r²SCAN run on Rh5Ir, (100)-oriented film, ~13 Å thick ({111} of the parent cubic lattice), outermost Rh replaced by Cu (remark: doubtful) finished: average DOS within approximately ±0.2 eV of the Fermi level = 1.157 states/eV per atom
PBE+D3(BJ) run on ordered In0.5Ga0.5Se (space group Pm, monoclinic), 2D form, thickness of 2 layers finished: VBM depth below vacuum = 5.58 eV
GGA-PBE run on ordered Hf0.5Zr0.5O2 (space group P-4m2, tetragonal), neutral hafnium-site vacancy, 24-atom supercell finished: total spin magnetic moment of the cell = 4 μB, maximum local spin moment = 0.576 μB
r²SCAN run on PbLi3NaO4 (space group P-1, triclinic) finished: highest Γ-point phonon frequency of the simulation cell = 622.7 cm⁻¹
PET-OMat-S (machine-learned potential) run on W2TaC3 (space group P-6m2, hexagonal), (11-20) surface plane, t_film = 5.9 Å finished: surface energy σ = 3.26 J/m2
GGA-PBE run on ordered Cd0.5Zn0.5Te (space group P3m1, trigonal), (11-20) surface plane, t_film = 6.7 Å finished: average nearest-neighbor distance ⟨d_NN⟩ = 2.680 Å, separation of the film's two opposite outermost atomic planes = 5.028 Å, closest atom–atom distance = 2.607 Å
GGA-PBEsol run on InScYN3 (space group Imm2, orthorhombic), (010) surface plane, t_film = 4.7 Å finished: surface energy σ = 0.98 J/m2
HSE run on zinc-blende GaSb (space group F-43m), (110) surface, 17.3 Å film finished: VBM depth below vacuum = 4.83 eV; vs measured: ionisation energy = 4.76 eV (single crystal, (110) face, photoelectric threshold)
GGA-PBE run on In3NPAs (space group Cm), (010) surface, 6.1 Å film finished: conduction band minimum below the vacuum level = 4.35 eV
GGA-PBE run on Zr4CuLiS8 (space group I-4m2, tetragonal), neutral sulfur-site vacancy (next to 1 Li and 3 Zr), 28-atom supercell finished: average outward relaxation of the first-neighbor shell around the defect = 0.735 Å, maximum atomic displacement in the host lattice = 1.712 Å
GGA-PBEsol run on Ga3PAs2 (space group Imm2, orthorhombic), (100) surface plane, t_film = 4.0 Å finished: conduction band minimum below the vacuum level = 3.74 eV
SevenNet-l3i5 (machine-learned potential) run on GeSi3C3Sn (space group P3m1, trigonal), neutral carbon-site vacancy (next to 3 Si and 1 Sn), 32 atoms per supercell, pure elements as reference finished: ΔE_f = 1.32 eV
GGA-PBE run on zirconium silicate (space group F-43m, cubic), (110) surface plane, t_film = 11.7 Å finished: VBM depth below vacuum = 5.43 eV
r²SCAN run on ordered CuS0.5Te0.5 (space group P4mm, tetragonal) (remark: doubtful: it includes the strain energy of another functional's geometry) finished: heat of formation = -0.12 eV per atom
GGA-PBEsol run on Ti2NiFeO6 (space group R3, rhombohedral) finished: a-axis length = 5.023 Å, lattice parameter c = 13.71 Å, crystal density = 5.090 g/cm³, average nearest-neighbor distance ⟨d_NN⟩ = 1.914 Å, average bond length from Ti to its 6 closest atoms = 1.982 Å
PW91 run on delafossite AgInO2 (space group R-3m), (10-10) surface, 3.9 Å film finished: workfunction = 5.74 eV
GGA-PBE run on magnesium titanate (space group R32, rhombohedral) (remark: doubtful: it includes the strain energy of another functional's geometry) finished: heat of formation = -2.89 eV per atom; vs measured: MgTiO3 (R-3): formation enthalpy = -1571.8 kJ/mol (298 K)
GGA-PBE run on Pb3SiC2, neutral lead-on-silicon antisite in a sheet, 24-atom supercell (remark: doubtful) finished: workfunction = 4.12 eV
MACE-MPA-0 (machine-learned potential) run on ordered NbAs0.25P0.75 (space group Cm, monoclinic), neutral phosphorus-site vacancy (site 2 of 3), 24 atoms per supercell, pure elements as reference finished: ΔE_f = 3.45 eV
GGA-PBEsol run on YLa5O9 (space group Cm, monoclinic), neutral oxygen-site vacancy (site 5 of 9), 30-atom supercell finished: average outward relaxation of the first-neighbor shell around the defect = 0.056 Å, maximum atomic displacement in the host lattice = 0.111 Å
WC run on Cr (space group Im-3m), (111) surface, 5.7 Å film (remark: doubtful) finished: calculated electronic band gap = 0.00 eV; vs measured: bulk Cr (Im-3m): band gap = 0 eV (a metal, no gap)
WC run on germanium diselenide (space group Fdd2, orthorhombic) finished: calculated widest DOS gap near the Fermi level E_F = 1.423 eV, calculated gap between the highest occupied and lowest unoccupied levels = 1.423 eV; vs measured: GeSe2 (amorphous): optical gap = 2.25 eV
HSE06@PBE run on ordered Sn0.25Si0.75 (space group R3m, rhombohedral), (11-20) surface plane, 8.1 Å film with H-terminated surfaces finished: VBM depth below vacuum = 5.01 eV
SevenNet-l3i5 (machine-learned potential) run on YScTa2O8 (space group P2), neutral O vacancy (next to 1 Sc, 1 Ta and 1 Y), 24-atom cell, from the pure elements finished: ΔE_f = 6.85 eV
GGA-PBEsol run on titanium monoxide, (10-11)-oriented film, around 7 Å in thickness finished: workfunction = 3.54 eV
GGA-PBEsol run on Al4GeO8 (space group C2/m, monoclinic) finished: a-axis length = 11.73 Å, lattice parameter b = 2.925 Å, lattice parameter c = 9.162 Å
r²SCAN run on Sn3Se2S4, substitutional zirconium impurity at the tin site (site 1 of 2) in a sheet, 1-in-12 replacement finished: conduction band minimum below the vacuum level = 5.54 eV
GGA-PBE run on PdCo (space group R-3m, rhombohedral), (11-20) surface plane, t_film = 8.0 Å finished: workfunction = 4.54 eV
LDA run on niobium disulfide (space group P6_3/mmc, hexagonal) finished: average DOS within approximately ±0.2 eV of the Fermi level = 0.851 states/eV per atom
r²SCAN run on Sc2InGaO6 (space group R3), neutral In-on-Sc antisite (site 1 of 2), 40-atom cell, from the pure elements finished: ΔE_f = 5.00 eV
revPBE run on ordered In0.5Al0.5P0.5As0.5 (space group P3m1, trigonal), (11-20) surface plane, t_film = 10.3 Å finished: calculated E_g^dir = 1.434 eV
GGA-PBEsol run on LiAl3, (111) film, about 12 Å thick (remark: doubtful) finished: average DOS within approximately ±0.2 eV of the Fermi level = 0.403 states/eV per atom